Calculated properties

formula	space group	case	expt.	theory	remark	calculated band gap [eV]
NaLiB2F8	Amm2	+1% biaxial strain in the (010) plane, other dimensions held	-	PBEsol	-	8.01
SrCaO2	R-3m	+2.4% uniaxial strain along [0001], other dimensions held	-	HSE06+D4	-	4.93
Cu2InGaSe4	I-4	-	-	HSE06	-	1.08
SnSi3O8	C2/m	-	-	HSE06@PBE	-	5.04
Si5C7	Amm2	at 0.5 GPa	-	r2SCAN+rVV10	-	0.00
TaNb3Co8	R3m	-	-	LDA	-	0.00
HfO2	Pca21	-	HfO2 (monoclinic, P21/c): band gap 5.8 eV	PBE0@PBE	-	7.00
Mo4SSe7	Cm	+1.6% uniaxial strain along [010]	-	HSE06@PBE	doubtful: the step to a band edge, which was taken from another method's bands, may not hold here	1.15
TiPtSSe3	P3m1	-	-	PBE+D3(BJ)	-	0.00
monoclinic BaBiO3	C2/m	-	-	rSCAN	-	0.28
SiTeO4	Cmmm	at 15 GPa	-	PBE+D3(BJ)	-	0.22
InAl3As4	Cm	-	-	GW (G0W0@PBE)	-	1.90
CdNi2SiO6	P-3m1	-	-	PBEsol	-	0.00
wurtzite CdS	P63mc	+2.25% shear strain between [11-20] and [0001]	unstrained CdS (wurtzite, P63mc): band gap 2.42 eV (at Γ)	HSE06@PBE	-	1.95
W3MoSe6Te2	P3m1	+0.75% biaxial strain in the (0001) plane	-	HSE06@PBE	-	0.97
Zr3CN2	P-3m1	+0.75% uniaxial strain along [1-100]	-	PBEsol	-	0.00
B2NSb	P3m1	on the lattice of B2NAs	-	HSE06	-	0.00
WV3Si2Ge2	Pm	-	-	optB88-vdW	-	0.00
ScB5N6	P-62m	-	-	PBE0	-	4.48
Sn2SiGe3	Cm	-	-	r2SCAN	doubtful: the gap is so narrow that the bands may be crossed or inverted	0.14
SiO2	P6_222	+3% biaxial strain in the (10-10) plane, other dimensions held	unstrained SiO2 (phase not stated): band gap 9.2 eV	revPBE	-	5.44
Ba2HgZnO4	P2	-	-	LDA	-	1.57
AlP	P6_3mc	on the lattice of AlAs	unstrained AlP (F-43m): band gap 2.45 eV (300 K, indirect absorption edge)	HSE06	-	2.75
TaMoSe3Te	-	2D sheet, -2% biaxial strain in its plane	-	WC	-	0.00